{"compound": "Cd4SSeTe2", "space_group": "Pm, No. 6", "system": "+1% uniaxial strain along [010]", "method": "HSE06", "computed lowest direct bandgap [eV]": 0.667}
{"compound": "Hg2B2O5", "space_group": "P-1, No. 2", "method": "PBEsol", "remark": "doubtful: it relaxed to a cell whose proportions differ from the given one's by over 8%", "computed lowest direct bandgap [eV]": 2.503}
{"compound": "SnSiO4", "space_group": "P2, No. 3", "method": "PBE", "computed lowest direct bandgap [eV]": 2.479}
{"compound": "BaCu2Se2", "space_group": "I4/mmm, No. 139", "experimental value": "BaCu2Se2 (Pnma): band gap 1.63 eV (diffuse reflectance)", "method": "PBEsol", "computed lowest direct bandgap [eV]": 0.271}
{"compound": "PbFe2ZrO6", "space_group": "R3", "method": "HSE03", "computed lowest direct bandgap [eV]": 2.574, "max. atomic spin moment ms [μ_B]": 4.137}
{"compound": "Li4AlGa3O8", "space_group": "P1, No. 1", "system": "+2.4% biaxial strain in the (001) plane", "method": "HSE06@PBE", "computed lowest direct bandgap [eV]": 5.327}
{"compound": "GeSiC2", "space_group": "P3m1, No. 156", "system": "+1% biaxial strain in the (0001) plane", "method": "HSE06", "computed lowest direct bandgap [eV]": 4.189}
{"compound": "zinc-blende GaSb", "space_group": "F-43m", "experimental value": "band gap 0.7 eV (zincblende, 300 K)", "method": "GW (G0W0@PBE)", "computed lowest direct bandgap [eV]": 1.023}